DFT results

## AgGaH4O4 in P2/m, #10, at 2 GPa
PBE+D3(BJ) results
lattice constant a: 4.405 Å
length of lattice vector b: 3.140 Å
c-axis lattice parameter: 6.309 Å
ρ_calc: 4.679 g cm⁻³
average nearest-neighbour interatomic distance: 1.220 Å
minimum first-shell distance around O: 0.972 Å

## LiFePO4 in Pnma, +0.5% uniaxial strain along [100]
BLYP results
remark: not the ground state
largest local spin magnetic moment μ_spin: 3.608 μB
lab value: unstrained LiFePO4 (olivine, orthorhombic, Pnma): ordered moment = 4.09 μB (for Fe, quoted from earlier work)

## CrFeCo6Si8 in R3
DFT-PBE results
largest local spin magnetic moment μ_spin: 0.695 μB

## GaLa2Ni8Zn in P-6m2, #187
DFT (LDA) results
formation energy: -0.38 eV/atom

## FeHgO4Pb2 in P4/mmm, #123
PET-OMat-S (machine-learned potential) results
volume per atom: 18.6 Å³ per atom

## GeS6SiSn in Cc, #9, at 3 GPa
DFT (LDA) results
theoretical minimum direct energy gap: 1.580 eV

## CuO, sheet
DFT-PBE results
lowest zone-center optical phonon frequency (negative if imaginary): 121.4 cm⁻¹

## HgZnS2 in P3m1
Stillinger-Weber (force field) results
volume per atom: 22.3 Å³ per atom

## GeS2 in I-42d, #122, +2% uniaxial strain along [110]
DFT-PBE results
volume per atom: 25.7 Å³ per atom
lab value: unstrained GeS2 (I-42d): volume = 22.88 Å³/atom (diffraction)

## CdMgSSe in Pmm2, #25
DFT-r2SCAN results
formation energy: -1.17 eV/atom

## CsCl-type LiPd, +1% biaxial strain in the (001) plane
DFT-PBEsol results
lowest zone-center optical phonon frequency (negative if imaginary): 387.3 cm⁻¹

## K2NiO6Te2 in R-3m, #166
DFT-r2SCAN results
largest local spin magnetic moment μ_spin: 1.690 μB

## InN4Zr3 in Pm-3m, #221
DFT-PBEsol results
ρ_calc: 7.595 g cm⁻³
average nearest-neighbour interatomic distance: 2.299 Å
lattice constant a: 4.598 Å
average nearest-neighbor distance at the 6-coordinate In site: 2.299 Å

## CdHgS3Zn in P3m1, #156, -2% biaxial strain in the (0001) plane
PET-MAD-S 1.6 (machine-learned potential) results
E_strain: 5.814 meV per atom
mean biaxial stress (tension positive): -1.995 GPa

## MgZnSiO4 in I212121
rigid-ion Morse (force field) results
bulk modulus B: 130 GPa

## As2Ga4PSb in Cm, #8
PET-MAD-S 1.6+D3(BJ) (machine-learned potential) results
polycrystalline shear modulus in the Voigt-Reuss-Hill approximation: 39.95 GPa
Young's modulus (Voigt–Reuss–Hill average): 99.37 GPa
ν_VRH: 0.244
calculated Vickers hardness (empirical relation): 6.032 GPa
longitudinal wave speed cL in a polycrystal: 4.759 km s⁻¹
vt (polycrystal): 2.770 km s⁻¹

## AlO3Y in R32, #155
HSE06@PBE results
theoretical minimum direct energy gap: 6.163 eV

## N4Zr3 in I-43d, #220
DFT-PBEsol results
low-frequency dielectric constant: 18.7
lab value: N4Zr3 (amorphous): static permittivity = 36 (film, grown by atomic layer deposition)

## AgMg in R-3m, #166
DFT-PBEsol results
remark: without LO-TO splitting
highest phonon wavenumber at q = 0 (without LO–TO splitting): 232 cm⁻¹

## Au4ClN in I-4m2, #119, at 4 GPa
DFT-r2SCAN results
volume strain εV: -3.675 %

## ordered W0.25Mo0.75N in P63mc, #186, at 5 GPa
DFT-PBEsol results
N(E) within ~0.4 eV of EF: 0.396 states/eV per atom

## GaAlO3 in P21, +1.5% uniaxial strain along [100]
DFT-PBEsol results
longest O bond length in the first coordination shell: 1.901 Å
strain averaged over the two transverse directions: -0.317 %

## MoSi6W2 in C222, #21, +1.6% biaxial strain in the (100) plane
rSCAN results
remark: doubtful: the gap is so narrow that the bands may be crossed or inverted
theoretical VBM–CBM gap: 0.02 eV

## ordered Ba0.5Ca0.5F2 in P4/mmm, #123, +3% biaxial strain in the (001) plane, other dimensions held
HSE06@PBE results
theoretical minimum direct energy gap: 8.415 eV